{"formula": "copper indium selenide CuIn5Se8", "sg": "F-43m, #216", "xc": "r²SCAN+rVV10", "remark": "without LO-TO splitting", "highest phonon wavenumber at q = 0 (without LO–TO splitting) [cm^-1]": 222}
{"formula": "copper mercury tin sulfide Cu2HgSnS4", "sg": "Pmn2_1, #31", "xc": "r²SCAN", "remark": "without LO-TO splitting", "highest phonon wavenumber at q = 0 (without LO–TO splitting) [cm^-1]": 352}
{"formula": "Cu3(SeO3)2Cl2", "sg": "C2/m, #12", "xc": "r²SCAN+rVV10", "remark": "without LO-TO splitting", "highest phonon wavenumber at q = 0 (without LO–TO splitting) [cm^-1]": 844}
{"formula": "calcium ruthenium oxide CaRuO3", "sg": "P6_322, #182", "xc": "PBEsol+U", "remark": "without LO-TO splitting", "highest phonon wavenumber at q = 0 (without LO–TO splitting) [cm^-1]": 662}
{"formula": "Cs2B12Br12", "sg": "R-3", "xc": "r²SCAN+rVV10", "remark": "without LO-TO splitting", "highest phonon wavenumber at q = 0 (without LO–TO splitting) [cm^-1]": 986}
{"formula": "bismuth niobium oxide BiNbO4", "sg": "P-1, #2", "experiment": "highest zone-centre phonon 900 cm⁻¹ (powder, Raman scattering at room temperature)", "xc": "r²SCAN", "remark": "without LO-TO splitting", "highest phonon wavenumber at q = 0 (without LO–TO splitting) [cm^-1]": 885}
{"formula": "Co2MnS4", "sg": "Fd-3m", "xc": "r²SCAN", "remark": "without LO-TO splitting", "highest phonon wavenumber at q = 0 (without LO–TO splitting) [cm^-1]": 399}
{"formula": "strontium calcium platinum oxide Sr7CaPt2O12", "sg": "R32, #155", "xc": "r²SCAN", "remark": "without LO-TO splitting", "highest phonon wavenumber at q = 0 (without LO–TO splitting) [cm^-1]": 580}
{"formula": "C12H30Cl3CoN6", "sg": "R-3, #148", "xc": "r²SCAN+rVV10", "remark": "has imaginary modes; without LO-TO splitting", "highest phonon wavenumber at q = 0 (without LO–TO splitting) [cm^-1]": 3313}
{"formula": "Sr2Mn2O4Se", "sg": "Pnma, #62", "xc": "r²SCAN", "remark": "without LO-TO splitting", "highest phonon wavenumber at q = 0 (without LO–TO splitting) [cm^-1]": 658}
{"formula": "CaTe", "sg": "Pm-3m", "xc": "r²SCAN+rVV10", "remark": "has imaginary modes; without LO-TO splitting", "highest phonon wavenumber at q = 0 (without LO–TO splitting) [cm^-1]": 88}
{"formula": "barium iron tin fluoride BaFeSn2F8", "sg": "P-1, #2", "xc": "r²SCAN+U", "remark": "without LO-TO splitting", "highest phonon wavenumber at q = 0 (without LO–TO splitting) [cm^-1]": 468}